First-principles data

Task: estimate the HSEsol result for CsHgTlCl$_{6}$ in P312, trigonal (remark: doubtful).
Answer: hole effective mass m$_{h}$* harmonically averaged over directions 4.540 m_e

Task: estimate the PBEsol result for ordered Ta$_{0.5}$Nb$_{0.5}$Pd$_{3}$ in P$\bar{6}$m2, hexagonal.
Answer: calculated band-gap energy 0.00 eV

Q: What does rVV10 give for C14H10B2Cl4O4 in P-1?
A: The lowest optical-branch frequency at the BZ center (negative for an imaginary mode) is 56.77 1/cm.

Task: estimate the HSE06 result for K$_{5}$PdAgO$_{2}$ in P4/mmm, tetragonal (uniaxial strain ∥ [001]: +2%).
Answer: lattice parameter a 5.333 Å, c 9.480 Å, density ρ 2.721 g cm⁻³, mean nearest-neighbour distance 2.594 Å, smallest first-neighbour distance of oxygen 2.079 Å and longest O bond length in the first coordination shell 2.079 Å

Q: What does r2SCAN give for NbMoCr$_{3}$C$_{2}$ in Cm, monoclinic (uniaxial strain ∥ [001]: -1%) (remark: doubtful: the average over energy may be far from the value at the Fermi level itself, and can even change the other way)?
A: The electronic density of states near the Fermi level (within about 0.2 eV) is 0.576 states/eV per atom.

Q: What does PET-OMAD-S (machine-learned potential) give for Sc4BiS3 in I4/mmm (+1% uniaxial strain along [110])?
A: The E$_{strained}$ − E$_{unstrained}$ is 0.601 meV per atom and the uniaxial stress σ (positive in tension) is 0.970 GPa.

Q: What does PBEsol give for WMoP2Sb2 in Cm (+1.2% biaxial strain in the (001) plane)?
A: The electronic density of states near the Fermi level (within about 0.2 eV) is 0.234 states/eV per atom, the E$_{strained}$ − E$_{unstrained}$ is 4.330 meV per atom and the average in-plane stress (tensile positive) is 3.337 GPa.

Q: What does r2SCAN give for Mn$_{2}$Co$_{5}$Pt in P4mm, tetragonal (remark: doubtful: it relaxed to a cell whose proportions differ from the given one's by over 8%)?
A: The mean atomic volume is 12.3 A^3/atom.

Q: What does r2SCAN give for ordered YP$_{0.2}$As$_{0.8}$ in Immm, orthorhombic ((001) biaxial strain, ε = +0.8%)?
A: The longest P bond length in the first coordination shell is 2.922 Å and the strain perpendicular to the (001) plane is -0.462 %.

Task: estimate the r2SCAN result for MgHg$_{3}$STe$_{3}$ in R3m, rhombohedral.
Answer: mean atomic volume 32.7 A^3/atom

Task: estimate the PBEsol result for CsAsCl6 in R-3m.
Answer: electron effective mass 0.66 m_e

Task: estimate the B3LYP result for Li$_{2}$CdSiTe$_{4}$ in I$\bar{4}$2m, tetragonal (uniaxial strain ∥ [001]: -2.25%).
Answer: calculated band-gap energy 2.40 eV

Q: What does LDA give for FeAlGe in P4/nmm, tetragonal?
A: The calculated band-gap energy is 0.00 eV.

Q: What does PBEsol give for TiMoPtSi$_{3}$ in Amm2, orthorhombic?
A: The mean atomic volume is 14.3 A^3/atom.

Task: estimate the PET-MAD-S 1.6 (machine-learned potential) result for YLuSb in P4/nmm, tetragonal.
Answer: mean atomic volume 27.4 A^3/atom

Task: estimate the HSE06 result for RuNiAl$_{2}$ in P4/mmm, tetragonal (remark: without LO-TO splitting).
Answer: top zone-centre optical mode 411 1/cm

Task: estimate the PET-OMat-S (machine-learned potential) result for Li2ScMnSe4 in P2/m (remark: without LO-TO splitting).
Answer: top zone-centre optical mode 280 1/cm

Q: What does PET-MAD-S 1.6 (machine-learned potential) give for MgAg$_{2}$F$_{8}$ in I422, tetragonal?
A: The lowest optical-branch frequency at the BZ center (negative for an imaginary mode) is 52.49 1/cm.

Task: estimate the rVV10 result for AgSb2Br12 in P-1 (+1.2% biaxial strain in the (001) plane).
Answer: electronic density of states near the Fermi level (within about 0.4 eV) 0.620 states/eV per atom, E$_{strained}$ − E$_{unstrained}$ 0.485 meV per atom and average in-plane stress (tensile positive) 0.257 GPa

Q: What does PBEsol+D3(BJ) give for cubic Na$_{3}$SbS$_{4}$?
A: The formation energy per atom is -0.91 eV per atom.

Q: What does PBEsol+DMFT give for HfZrCr$_{6}$N$_{8}$ in Fmmm, orthorhombic (remark: not the ground state)?
A: The max. long-lived d moment (PM state) is 2.914 μ_B and the largest instantaneous d-shell magnetic moment is 3.158 μ_B.

Q: What does OFR2 give for Ba$_{2}$PtNiO$_{6}$ in R$\bar{3}$m, rhombohedral (in the unit cell of Sr$_{2}$PtNiO$_{6}$) (remark: doubtful: the run may have ended in a false, metastable or unconverged electronic or spin state)?
A: The net magnetic moment μ is 0.10 Bohr magnetons per atom.

Q: What does PET-OMat-S (machine-learned potential) give for Mg$_{2}$CoCuO$_{6}$ in R3, rhombohedral?
A: The lowest optical-branch frequency at the BZ center (negative for an imaginary mode) is 213.8 1/cm.

Experiment gives unstrained P (Cmce) a volume of 19.03 Å³/atom (293 K, diffraction).
Task: estimate the vdW-DF2 result for P in R-3m (+2.4% uniaxial strain along [0001]).
Answer: mean atomic volume 30.1 A^3/atom

Experiment gives IrSn2 (Fm-3m) a band gap of 0 eV (a metal, no gap).
Task: estimate the LDA result for IrSn$_{2}$ in C2/m, monoclinic.
Answer: calculated band-gap energy 0.00 eV

Q: What does r2SCAN give for YZrFe2CGe2 in Cm?
A: The mean distance between the zirconium site and the 2 closest atoms is 2.448 Å.

Q: What does r2SCAN-L give for Sc3CoIn in P63/mmc (-1.6% uniaxial strain along [1-100])?
A: The electronic density of states near the Fermi level (within about 0.2 eV) is 0.938 states/eV per atom.

Q: What does HSE06 give for CoPdAu$_{2}$In in P3m1, trigonal?
A: The mean atomic volume is 18.5 A^3/atom.

Q: What does r2SCAN give for BAlN$_{2}$ in Pca2$_{1}$, orthorhombic?
A: The electron effective mass is 0.69 m_e.

Q: What does PET-OMAD-S+D3(BJ) (machine-learned potential) give for Mg$_{4}$WTe$_{3}$O$_{16}$ in C2, monoclinic ((001) biaxial strain, ε = -2%)?
A: The mean atomic volume is 10.8 A^3/atom.

Q: What does r2SCAN give for Ca$_{2}$Ir$_{2}$Al in Immm, orthorhombic (uniaxial strain ∥ [001]: +0.75%)?
A: The longest Ir bond length in the first coordination shell is 2.603 Å and the average transverse strain is -0.135 %.

Task: estimate the LAK result for Mn$_{3}$Co$_{2}$Ni$_{7}$ in Pmmm, orthorhombic.
Answer: net magnetic moment μ 1.60 Bohr magnetons per atom